N$_2$Sc$_9$Sn$_3$ (No. 164) by DFT-r2SCAN => average volume per atom 19 Å^3/atom
In$_3$Sc$_4$Zn (No. 229) by DFT-r2SCAN => average volume per atom 21 Å^3/atom
Ta4Fe4Si7 (I4/mmm) by DFT-r2SCAN => bandwidth of hyperbolic dispersion 0.00 eV, metric chroma (C*) 5, CIE L* 75.8, a* (CIE 1976 L*a*b*) 2, b* 5, lowest principal plasma energy 2.14 eV
(10$\bar{1}$1)-oriented AsSb$_2$Te surface (No. 166) by r2SCAN+rVV10 (remark: perhaps lowered by a distortion) => surface energy 0.3 J/m2
La2B4O9 (P-1) by r2SCAN+rVV10 => magnetization M 0.0 μB/atom
Pr2NI (P63/mmc) by isotropic Eliashberg theory in r2SCAN => r2SCAN-based critical temperature within the isotropic Migdal–Eliashberg formalism 0.0 K
orthorhombic lanthanum tantalate by r2SCAN+rVV10 => ρ 7.86 g cm⁻³, decomposition energy ΔE$_d$ (compound minus competing phases) -49 meV per atom, E$_{coh}$ 7.56 eV atom⁻¹
Mg$_2$SiO$_4$ (magnesium orthosilicate) (No. 164), (11$\bar{2}$1) surface by DFT-r2SCAN => surface energy 1.4 J/m2
ilmenite NiTiO3 (R-3) by r2SCAN+U, with HSE06's ε∞ => static ε$_r$ 18; vs measured: static permittivity = 18 (ceramic)
Ni$_4$Si (No. 87) by DFT-r2SCAN (remark: the magnetic order is undecided) => magnetization M 0.0 μB/atom
Al$_2$SnTi$_5$ (No. 139) by r2SCAN, from the Fermi surface => mean plasma energy ħω_p 2.65 eV
Na3Mn2SbO6 (C2/m) by r2SCAN+U (remark: without scattering by spins) => BTE-calculated LTC along the a axis at 300 K using r2SCAN+U 6.34 W/(m K), lattice thermal conductivity along the b axis at 300 K (BTE, r2SCAN+U) 6.07 W/(m K), lattice thermal conductivity along the c axis at 300 K (BTE, r2SCAN+U) 4.64 W/(m K), lattice thermal conductivity along the most conductive direction at 300 K (BTE, r2SCAN+U) 6.35 W/(m K), κ$_l$,avg (300 K, isotopically pure, BTE, r²SCAN+U) 5.65 W/(m K)
Mg$_4$SeTe$_3$ (No. 25), temperature: 600, bands: hse06, carriers: holes, doping: 19 by r2SCAN's bands fitted to HSE06's (with spin-orbit coupling) => SOC-included HSE06 gap of the input bands 2.74 eV
Sm2(CN2)3 (C2/m) by DD-RSH-CAM (remark: 4f levels left out) => theoretical electronic band gap 4.5 eV
OsSbTe (P21/c) by r2SCAN+rVV10 => bulk modulus B 137 GPa
FeAsTe (P21/c), temperature: 300, mass of: Fe, mass: 101.1 by Boltzmann equation in the hybrid HSE06, with Fe's mass set to 101.1 => direction-averaged lattice thermal conductivity κ$_{lat}$ at 300 K from the HSE06 phonon BTE with one element's atomic mass altered 23.47 W/(m K), largest principal value of the HSE06 BTE lattice thermal conductivity tensor at 300 K after mass substitution on one element 25.29 W/(m K), lowest directional κ$_L$ at 300 K from the HSE06 phonon Boltzmann transport equation with one element's mass modified 20.92 W/(m K), phonon thermal conductivity anisotropy (highest/lowest direction) at 300 K from the Boltzmann equation in HSE06, with mass substitution on one element 1.21, average κ$_L$ without isotope scattering at 300 K (HSE06 BTE, one element's mass modified) 25.32 W/(m K), HSE06-BTE average phonon linewidth normalized by frequency at 300 K with mass substitution on one element 0.19 %
Ba$_8$Bi$_4$H$_2$O (No. 139) by DFT-HSE06 => theoretical electronic band gap 1.1 eV
MnNi$_2$Si (No. 225) by r2SCAN+DMFT at 600 K with a fixed double counting => sensitivity of the electrical resistivity to a factor-of-ten decrease in the assumed scattering rate 20 %, paramagnetic-state power factor at 600 K from dynamical mean-field theory 2.6 μW/(cm K²), paramagnetic DMFT electronic thermal conductivity at 600 K 14.5 W/(m K)
chalcopyrite-type CuN$_2$P, wavelength: 589 by HSE06 with independent particles, at 589 nm => HSE06 refractive index at 589 nm (for photon energies below the direct gap) 2.30, HSE06 birefringence at 589 nm (if below the direct band gap) 0.015
SnSe$_2$ (tin diselenide) (No. 14) by HSE06+D3 => theoretical min. direct gap 2.10 eV, ρ 5.16 g cm⁻³, decomposition energy ΔE$_d$ (compound minus competing phases) 109 meV per atom; vs measured: SnSe2 (CdI2 type (C6), P-3m1): smallest direct gap = 1.62 eV (direct transition, optical absorption); SnSe2 (trigonal, P-3m1): density = 6.01 g/cm³
Fe$_5$Ni$_2$ (No. 139) by DFT-r2SCAN => average volume per atom 11 Å^3/atom
MgCd3Se4 (P-43m), (310) surface by r2SCAN+rVV10 (remark: perhaps lowered by a distortion) => surface energy 0.6 J/m2
HfGeO3 (R-3) by HSE06+D3 => theoretical electronic band gap 3.2 eV
(411)-oriented Pd$_5$Rh$_4$ surface (No. 139) by DFT-r2SCAN => workfunction 5.0 eV
A15 Mo$_3$Pt by DFT-r2SCAN => magnetization M 0.0 μB/atom
InO (indium monoxide) (No. 139) by r2SCAN+rVV10 => E$_f$ -1.6 eV atom⁻¹
12R-Ba$_4$O$_{12}$Ru$_3$Zr by DFT-r2SCAN => theoretical electronic band gap 0.3 eV
La2Rh (Pnma) by phonons alone in r2SCAN, at 300 K => mean free path of conduction electrons at 300 K with the r2SCAN meta-GGA 2.1 nm
HgMgS$_4$Zn$_2$ (No. 121) by r2SCANh (remark: without LO-TO splitting) => highest phonon wavenumber at q = 0 (without LO–TO splitting) 376 cm⁻¹
Al2PN (P-3m1) by DFT-r2SCAN => magnetization M 0.0 μB/atom
Sr4Ta2O9 (P-3c1), temperature: 300, mass of: Sr, mass: 40.1 by Boltzmann equation in r2SCAN, with Sr's mass set to 40.1 => relative coherence contribution to the lattice thermal conductivity at 300 K (BTE, r2SCAN, one element's mass changed) 25.15 %, four-phonon contribution to the total scattering rate of heat-carrying phonons at 300 K with one element's mass modified (BTE, r2SCAN) 7.3 %, phonon MFP at 50% κ$_L$ accumulation at 300 K from the r2SCAN BTE with the atomic mass of one element modified 9.0 nm, BTE-calculated LTC along the a axis at 300 K using r2SCAN with one element assigned a different mass 2.18 W/(m K), κ$_l$,b (300 K, BTE, r2SCAN, mass substitution on one element) 2.18 W/(m K), κ$_L$ along c at 300 K (r2SCAN BTE, mass of one atomic species changed) 2.57 W/(m K)
B$_4$Co$_{21}$Nd$_5$ (No. 191) by DFT-r2SCAN => average volume per atom 13 Å^3/atom; vs measured: volume = 13.25 Å³/atom (diffraction)